Within PET-OMAD-S (machine-learned potential), hcp Rh [#194] (under uniaxial strain of +1% in the [0001] direction) is found to have an E_strained − E_unstrained of 1.331 meV atom⁻¹ and a uniaxial normal stress (compression negative) of 3.217 GPa.

Fe2PtNi [Pmmm] (+1.6% biaxial strain in the (010) plane, other dimensions held) was studied in WC, where its net magnetization equals 1.6 μB per atom.

ordered CdS₀.₆₂₅Se₀.₃₇₅ [#6] (under uniaxial strain of +0.5% in the [001] direction) was studied in HSE06@PBE, where its calculated smallest valence-to-conduction band gap at the same k-point equals 1.761 eV.

MnCoB₂ [#119] was studied in r2SCAN, where its density of states within about 0.2 eV of the Fermi energy equals 0.468 states/eV per atom, its spin polarisation near the Fermi level equals -8.96 % and its largest atomic spin magnetic moment equals 2.355 Bohr magnetons.

Within WC, Sn₂GeSiO₈ [#35] (+2% equibiaxial strain in (001)) is found to have a reciprocal of the direction-averaged inverse hole effective mass of 1.589 m₀.

Within PET-OMat-S (machine-learned potential), Mn₄Al₁₁ [#2] (+3.6% equibiaxial strain in (100)) is found to have an E_strained − E_unstrained of 23.14 meV atom⁻¹ and a direction-averaged in-plane stress σip (positive for tension) of 7.277 GPa.

Zr₃N₄ [#220] was studied in PBE0, where its calculated bandgap energy equals 3.3 eV. As measured, Zr3N4 (cubic (c-Zr3N4), I-43d) has a band gap of 1.6 eV.

dhcp Pd [#194] was studied in PBEsol, where its density of states within about 0.2 eV of the Fermi energy equals 2.166 states/eV per atom, its average band velocity magnitude at EF equals 2.376 10⁵ m/s, its Voigt–Reuss–Hill shear modulus equals 45.65 GPa, its E_VRH equals 127.4 GPa, its C11 equals 267.5 GPa and its C12 equals 191.3 GPa. Experiment gives Pd (Fm-3m) a shear modulus of 50 GPa. Experiment gives Pd (fcc, Fm-3m) a Young's modulus of 123 GPa.

Within HSE06, PbSiBi2 [R3m] is found to have a calculated bandgap energy of 0.0 eV.

Within LDA, orthorhombic SiSe₂ (+1.5% equibiaxial strain in (100)) (remark: doubtful: it relaxed to a cell whose proportions differ from the given one's by over 8%) is found to have a V/N of 26 Å³/atom. Measurements on unstrained SiSe2 (Ibam) find a volume of 28.25 Å³/atom (diffraction).

Within PBE, Ho₃Co₃Ge₄ [#220] is found to have a V/N of 18 Å³/atom.

Within PBEsol, ZrPt₃Si₄ [#6] (-1.5% equibiaxial strain in (001)) is found to have an a-axis length of 5.602 Å, a lattice parameter b of 3.570 Å, a c lattice constant of 6.303 Å, a density of 10.39 g/cm3, a mean nearest-neighbour (NN) spacing of 2.471 Å and a shortest Pt–neighbor distance in the first coordination shell of 2.410 Å.

Within optB88-vdW, Ge₂BiSb₃Te₈ [#160] is found to have a V/N of 33 Å³/atom.

Within PBE, Si3C2Sn [I-4m2] (at 10 GPa) is found to have a V/N of 14 Å³/atom.

ordered ReS₁.₅Se₀.₅ [#8] was studied in PET-MAD-S 1.6 (machine-learned potential) (remark: doubtful: it includes the strain energy of another functional's geometry), where its formation energy from the elements equals -0.4 eV/atom.

BaEu3O4 [Pm-3m] was studied in MACE-MPA-0 (machine-learned potential), where its Voigt–Reuss–Hill shear modulus equals 51.58 GPa, its E_VRH equals 126.6 GPa, its C11 equals 147.7 GPa, its C12 equals 41.96 GPa, its C44 equals 50.74 GPa and its polycrystalline Poisson's ratio ν (Hill average) equals 0.227.